## RaInAlSe4 (space group No. 125)
r2SCAN+rVV10 results
modulus of elasticity in shear: 14 GPa
Young's modulus: 37 GPa

## W2Co21B6 (space group No. 225)
r2SCAN results
bulk modulus B: 251 GPa

## NiVTe2 (space group No. 53)
r2SCAN+rVV10 results
exfoliation energy (E_exf): 22.38 meV Å⁻²

## Zn2Mn3O8 (space group C2/m)
r2SCAN results
bulk modulus B: 167 GPa

## Cd8Zn3PtTe12 (space group No. 1)
r2SCANh results
density: 6.00 g cm⁻³
energy above the convex hull of competing phases: 80 meV per atom

## rock-salt LaTe (space group Fm-3m)
LDA results
bulk modulus B: 66 GPa
observed: bulk modulus 60.6 GPa

## beta-Bi2Ti4O11
r2SCAN results
cell volume per atom: 12.2 Å³ per atom
observed: volume 12.24 Å³/atom (diffraction)

## Sr7Mg16TiO24 (space group No. 42)
r2SCAN results
density: 4.13 g cm⁻³
energy above the convex hull of competing phases: 127 meV per atom
cohesive energy E_c: 5.19 eV/atom